* tetragonal Sr2NiWO6: r²SCAN+rVV10 (remark: not the ground state) maximum spin magnetic moment on a single atom 1.678 μB [expt.: ordered moment = 1.9 μB (for Ni, give or take 0.2, at 1.5 K, by neutron diffraction, on a powder)]
* half-Heusler NiMnSb in F-43m, (110) surface plane, thickness t = 6.3 Å: DFT-PBE maximum spin magnetic moment on a single atom 3.726 μB
* CoNiTi2O6 in R3: DFT-r2SCAN maximum spin magnetic moment on a single atom 2.521 μB
* CuPt-ordered GaP0.5As0.5 in R3m, neutral V_P center, 28-atom simulation cell: DFT-PBEsol maximum spin magnetic moment on a single atom 0.071 μB
* tetragonal LaCuCoGe2 in I-4m2, (100) surface plane, thickness t = 4.1 Å: DFT-PBEsol (remark: doubtful) maximum spin magnetic moment on a single atom 0.000 μB
* CsCrS2 in R-3m, (11-20) surface, 7.3 Å film: DFT-r2SCAN maximum spin magnetic moment on a single atom 2.930 μB
* rhombohedral SbTiO3 in R3m: DFT-r2SCAN maximum spin magnetic moment on a single atom 0.849 μB
* orthorhombic Mn2FeCo3P3 in Amm2: DFT-PBEsol maximum spin magnetic moment on a single atom 2.654 μB, E_mix (ref. MnCoP and FeCoP, both P-62m) -4.370 meV per atom
* orthorhombic CePtSi2 in Cmcm, (001) surface plane, thickness t = 8.5 Å: DFT-PBE maximum spin magnetic moment on a single atom 0.667 μB
* hexagonal CsVBr3 in P6_3/mmc, (11-20) surface plane, thickness t = 11.2 Å: DFT-PBEsol (remark: not the ground state) maximum spin magnetic moment on a single atom 2.415 μB
* CrBr2Cl, 2D sheet: DFT-PBE maximum spin magnetic moment on a single atom 3.153 μB
* Cr2O3 in R-3c: vdW-DF2 maximum spin magnetic moment on a single atom 2.445 μB [expt.: ordered moment = 2.48 μB (for Cr, spherical neutron polarimetry)]
* rhombohedral ScFeCl6 in R3, 2D sheet, N = 2 layers: DFT (LDA) maximum spin magnetic moment on a single atom 3.920 μB
* Li2NbAsO6 in R3, W substituting for Nb, 1 in 4: DFT-r2SCAN maximum spin magnetic moment on a single atom 0.562 μB
* LiFeTiO4 in C2: DFT-PBE maximum spin magnetic moment on a single atom 3.694 μB
* orthorhombic Cr2TaNbO8 in Imm2: HSE03 maximum spin magnetic moment on a single atom 2.876 μB
* trigonal MoTiS3Te in P3m1: PBE+D3(BJ) maximum spin magnetic moment on a single atom 0.202 μB
* monoclinic Ca2Ti2MnO8 in C2/m, neutral V_O center (next to 2 Ti), 26-atom simulation cell: DFT-PBEsol (remark: doubtful) maximum spin magnetic moment on a single atom 3.493 μB
* spinel MnFe2O4 in Fd-3m: DFT-PBE (remark: not the ground state) maximum spin magnetic moment on a single atom 3.711 μB [expt.: ordered moment = 4.6 μB (spinel, powder, for Mn, 4.2 K, mean over tetrahedral A site, about 81% Mn, rest Fe, neutron diffraction)]
* rhombohedral GeCrTe3 in R-3: PBE+D3(BJ) maximum spin magnetic moment on a single atom 2.800 μB [expt.: ordered moment = 3 μB (layered van der Waals crystal, ferromagnetic, single crystal, for Cr, 10 K, magnetization)]
* TiSn2Se6 in P-3m1, In substituting for Sn, 12.5% In: PBE+D3(BJ) maximum spin magnetic moment on a single atom 0.074 μB
* orthorhombic ZrRuO4 in Cmmm: DFT (LDA) maximum spin magnetic moment on a single atom 0.977 μB
* rhombohedral In4NP2As in R3m, neutral V_In center (next to 1 N), 32-atom simulation cell: DFT-PBEsol maximum spin magnetic moment on a single atom 0.300 μB
* H2CuSO5 in P-1: r²SCAN+rVV10 maximum spin magnetic moment on a single atom 0.710 μB
* orthorhombic FeNbO4 in Cmmm: DFT-PBEsol (remark: not the ground state) maximum spin magnetic moment on a single atom 3.886 μB
* tetragonal KFeF3 in I4/mcm: DFT-r2SCAN (remark: doubtful: the run may have ended in a false, metastable or unconverged electronic or spin state) maximum spin magnetic moment on a single atom 3.721 μB [expt.: KFeF3 (perovskite, Pm-3m): ordered moment = 4.4 μB (for Fe, neutron diffraction)]
* trigonal WMoSTe3 in P3m1, neutral V_Te center (site 3 of 3), 24-atom simulation cell: DFT-PBE maximum spin magnetic moment on a single atom 0.000 μB
* LiMnVO4 in Cmcm: DFT-PBEsol (remark: not the ground state) maximum spin magnetic moment on a single atom 3.842 μB
* rhombohedral GeCr2SiTe6 in R3: r²SCAN+rVV10 maximum spin magnetic moment on a single atom 3.244 μB
* rhombohedral MnNiTi2O6 in R3: DFT (LDA) maximum spin magnetic moment on a single atom 4.116 μB
* rhombohedral InGaSSe in R3m, N_S center (next to 3 In), sublattice concentration 1/8: r²SCAN+D3(BJ) maximum spin magnetic moment on a single atom 0.455 μB
* orthorhombic ordered W0.75Mo0.25Se2 in Pmm2, neutral V_W center (site 3 of 3), 24-atom simulation cell: DFT (LDA) maximum spin magnetic moment on a single atom 0.000 μB